At the MS0 level, a (001) film of Y2NiSi2 (slab thickness of about 9 Å, surface indexed in the ordered cell) shows a workfunction of 2.91 eV. At the GGA-PBEsol level, LaPd4In2 (I4/mmm) (remark: without LO-TO splitting) shows a maximum zone-center phonon frequency (no LO-TO splitting) of 228 cm⁻¹. At the r²SCAN level, orthorhombic La4RuCu2Au (#25) shows a ΔHf of -0.37 eV atom⁻¹. At the GGA-PBEsol level, a substitutional vanadium impurity at the aluminum site in C11b Cr2Al (1/9 substitution) shows an electronic density of states near the Fermi level (within about 0.4 eV) of 0.775 states/eV per atom. At the r²SCAN+D3(BJ) level, monoclinic Pt3TiTeSe7 (#8) shows an atomic volume of 22.6 Å³ per atom. At the HSE level, a (010)-oriented surface of orthorhombic MoCoGe4 (#26) (16.1 Å thick) shows a calculated band-gap energy of 0.00 eV. According to HSE, the point defect B(C) (next to 6 Hf) in monoclinic Hf2Ta4C5 (#12) (1/15 substitution) has a ΔE_sub of 0.66 eV. At the GGA-PBEsol level, a (010)-oriented surface of orthorhombic YTaN2 (#62) (8.0 Å thick) shows an electronic density of states near the Fermi level (within about 0.2 eV) of 0.379 states/eV per atom. According to MEAM (force field), a (010)-oriented surface of monoclinic PtNi2 (#12) (3.7 Å thick) has a surface formation energy of 2.00 J/m². According to r²SCAN, the point defect Si(Ge) in hexagonal Ti4AlGeC2 (#187) (1/4 substitution) has an electronic density of states near the Fermi level (within about 0.4 eV) of 0.378 states/eV per atom. According to r²SCAN, TiCu8 (I4/mmm) has an electronic density of states near the Fermi level (within about 0.2 eV) of 0.669 states/eV per atom. According to HSEsol, the (010) surface of Li2TiO3 (C2/c) (8.6 Å film) has a calculated band-gap energy of 3.70 eV. According to r²SCAN, the point defect B(C) in tetragonal BeCN2 (#119) (1/9 substitution) has a ΔE_sub of 0.79 eV. According to BEEF-vdW, a neutral Rh vacancy in Mg2Rh2Si (P4/mbm) (40-atom cell) has an electronic density of states near the Fermi level (within about 0.4 eV) of 0.390 states/eV per atom. At the GGA-PBEsol level, the point defect Ag(Cu) in tetragonal Cu2ZnSnS4 (#121) (1/10 substitution) shows a ΔE_sub of 0.49 eV. According to r²SCAN, the point defect Se(Br) (site 1 of 3) in orthorhombic K2CuBr3 (#62) (1/24 substitution) has a ΔE_sub of 2.18 eV. According to r²SCAN, the point defect Al(V) in monoclinic SrVSi2O7 (#11) (1/4 substitution) has a total spin magnetic moment of the cell of 2 μ_B and a maximum atom-resolved spin moment of 0.549 μ_B. At the PET-MAD-S 1.6 (machine-learned potential) level, the point defect Pt(Ag)^{0} in tetragonal HfPt6Ag (#123) (32-atom host supercell, chemical potentials taken from the elemental phases) shows an E_form of 0.18 eV. At the HSE level, Hg3Zn2Se5 (Cm) shows a calculated largest gap near EF of 0.621 eV and a calculated energy separation between the highest filled and lowest empty states of 0.621 eV. According to r²SCAN, a (11-20)-oriented surface of rhombohedral BaAuZnIn (#160) (9.1 Å thick) has a calculated band-gap energy of 0.00 eV. According to rev-vdW-DF2, a (111)-oriented surface of cubic Ba2MgH6 (#225) (4.6 Å thick) has an E_vac − E_VBM of 4.13 eV. According to r²SCAN, monoclinic Hf4PdPtNi2Si4 (#6) has a ΔHf of -0.87 eV atom⁻¹. According to HSE, the (110) surface of Hf2Zr2VN5 (C2/m) (11.9 Å film) (remark: doubtful: it includes the strain energy of another functional's geometry) has a surface formation energy of 2.82 J/m². At the r²SCAN+D3(BJ) level, trigonal PbZnSeTe (#156) shows an electron band mass of 0.14 m0. According to r²SCAN, a (110)-oriented surface of tetragonal Au3Cu2Ge (#123) (8.8 Å thick) has a workfunction of 4.93 eV. According to MACE-MPA-0 (machine-learned potential), the point defect Se(N) in rhombohedral β-CuCNS (1/13 substitution) has a ΔE_sub of 2.08 eV. According to r²SCAN+D3(BJ)-ATM, the (010) surface of alpha-Rb2Te (Pnma) (11.0 Å film) has a surface formation energy of 0.29 J/m². At the r²SCAN level, tetragonal Ti4NO (#109) shows a ΔHf of -1.71 eV atom⁻¹. According to HSE, the point defect Y(Pt)^{0} (site 4 of 4) in tetragonal Y2Pt9Ag (#123) (24-atom supercell) has an electronic density of states near the Fermi level (within about 0.4 eV) of 0.471 states/eV per atom. Experiment gives bulk Ni3Sn (P63/mmc) a band gap of 0 eV (a metal, no gap). At the HSE level, a (10-10)-oriented surface of hexagonal Ni3Sn (4.5 Å thick) shows a calculated band-gap energy of 0.00 eV. According to LDA, the point defect Co(Ti) in monoclinic TiS3 (#11) (1/8 substitution) (remark: doubtful: it includes the strain energy of another functional's geometry) has a ΔE_sub of 4.56 eV. According to GGA-PBEsol, Ir4CuPd3 (C222) has a ΔHf of 0.12 eV atom⁻¹.